Compound  Space group  System  Method  Result  experiment
NbVN$_2$ (niobium vanadium nitride)  P4/mmm  -  DFT (PBE)  lattice parameter a 3.048 Å; length of lattice vector c 4.283 Å; crystallographic density D$_x$ 7.171 g/cm^3; mean nearest-neighbour distance 2.142 Å  -
La4Ni3O10  I4/mmm  -1.6% biaxial strain in the (001) plane  DFT (PBEsol)  lattice parameter a 3.734 Å; length of lattice vector c 27.90 Å; crystallographic density D$_x$ 7.613 g/cm^3; mean nearest-neighbour distance 2.060 Å; minimum first-shell distance around La 2.401 Å; maximum distance from La to its first-shell neighbors 2.737 Å  unstrained La4Ni3O10 (Fmmm): density 7.16 g/cm³ (powder, 298 K, from literature cell parameters, X-ray density); unstrained La4Ni3O10 (I4/mmm): a = 3.843, c = 27.942 Å (single crystal, 301.15 K, single-crystal X-ray diffraction)
PbSn3S4  R-3m  -  DFT (PBE)  lattice parameter a 4.162 Å; length of lattice vector c 40.79 Å; crystallographic density D$_x$ 5.630 g/cm^3; mean nearest-neighbour distance 2.934 Å; minimum first-shell distance around Pb 2.990 Å; maximum distance from Pb to its first-shell neighbors 2.990 Å  -
Zn$_2$HfSnO$_6$ (zinc hafnium tin oxide)  P2$_1$/c  (010) biaxial strain, ε = +1.5%  DFT (PBEsol)  lattice parameter a 5.386 Å; cell length b 5.289 Å; length of lattice vector c 9.575 Å; crystallographic density D$_x$ 7.696 g/cm^3; mean nearest-neighbour distance 2.027 Å; minimum first-shell distance around Sn 2.040 Å  -
V$_3$Ni$_3$Sb$_4$ (vanadium nickel antimonide)  I$\bar{4}$  -  DFT (PBE)  lattice parameter a 8.844 Å; length of lattice vector c 8.862 Å  -
BaSnZr$_2$O$_6$ (barium tin zirconium oxide)  Pmm2  (010) biaxial strain, ε = -2.4%  DFT (PBE)  lattice parameter a 4.098 Å; cell length b 8.553 Å; length of lattice vector c 4.175 Å; crystallographic density D$_x$ 6.065 g/cm^3; mean nearest-neighbour distance 2.164 Å; minimum first-shell distance around Sn 2.379 Å  -
CTe$_3$O  Cm  -  rev-vdW-DF2  lattice parameter a 14.35 Å; cell length b 3.351 Å; length of lattice vector c 9.482 Å; crystallographic density D$_x$ 6.132 g/cm^3; mean nearest-neighbour distance 2.251 Å; lattice angle β of the conventional cell 102.5 deg  -
beta-K$_2$CO$_3$  -  uniaxial strain ∥ [010]: +1.5%  r2SCAN meta-GGA  lattice parameter a 5.573 Å; cell length b 10.20 Å; length of lattice vector c 6.698 Å; crystallographic density D$_x$ 2.457 g/cm^3; mean nearest-neighbour distance 1.773 Å; minimum first-shell distance around O 1.297 Å  unstrained K2CO3 (monoclinic, P21/c): density 2.428 g/cm³
InYAl2N4  P-42m  -  DFT (PBE)  lattice parameter a 4.718 Å; length of lattice vector c 4.900 Å; crystallographic density D$_x$ 4.777 g/cm^3; mean nearest-neighbour distance 2.014 Å; minimum first-shell distance around Al 1.952 Å; maximum distance from Al to its first-shell neighbors 1.952 Å  -
HfSn2GeO8  Pmmm  +1.6% biaxial strain in the (100) plane  DFT (PBEsol)  lattice parameter a 3.102 Å; cell length b 6.769 Å; length of lattice vector c 6.799 Å; crystallographic density D$_x$ 7.172 g/cm^3; mean nearest-neighbour distance 2.018 Å; minimum first-shell distance around Ge 1.978 Å  -
intermetallic Ta$_4$NiAl$_{11}$  C222  (001) biaxial strain, ε = +1%  DFT-LDA  lattice parameter a 5.375 Å; cell length b 8.568 Å; length of lattice vector c 10.62 Å; crystallographic density D$_x$ 7.325 g/cm^3; mean nearest-neighbour distance 2.623 Å; minimum first-shell distance around Al 2.534 Å  -
tetragonal Zn$_3$P$_2$  -  -  r2SCAN meta-GGA  lattice parameter a 8.033 Å; length of lattice vector c 11.32 Å; crystallographic density D$_x$ 4.693 g/cm^3; mean nearest-neighbour distance 2.342 Å  a = 8.1, c = 11.45 Å (tetragonal), density 4.54 g/cm³ (tetragonal, X-ray)
Sb$_2$Te$_3$  -  2D sheet  DFT (PBEsol)  lattice parameter a 4.237 Å; mean nearest-neighbour distance 3.012 Å; height difference Δz between the highest and lowest atoms 7.342 Å  -
GaS (gallium sulfide)  R3m  uniaxial strain ∥ [0001]: +3.6%  PBE+D3(BJ)  lattice parameter a 3.581 Å; length of lattice vector c 23.85 Å; crystallographic density D$_x$ 3.828 g/cm^3; mean nearest-neighbour distance 2.342 Å; minimum first-shell distance around S 2.342 Å; maximum distance from S to its first-shell neighbors 2.342 Å  unstrained GaS (3-layer polytype, R3m): a = 3.601, c = 23.38 Å (powder, X-ray diffraction); unstrained GaS (hexagonal, P63/mmc): density 3.75 g/cm³
ordered Hf$_{0.5}$Ti$_{0.5}$STe$_{0.25}$Se$_{0.75}$  -  2D sheet, uniaxial strain of -1.5% parallel to the shortest primitive vector  r2SCAN meta-GGA  lattice parameter a 7.154 Å; cell length b 12.60 Å; mean nearest-neighbour distance 2.509 Å; height difference Δz between the highest and lowest atoms 3.419 Å; minimum first-shell distance around Ti 2.423 Å; maximum distance from Ti to its first-shell neighbors 2.827 Å  -
Li$_4$NbO$_4$ (lithium niobium oxide)  I4/m  -  DFT (PBEsol)  lattice parameter a 7.634 Å; length of lattice vector c 3.257 Å; crystallographic density D$_x$ 3.231 g/cm^3; mean nearest-neighbour distance 1.924 Å  -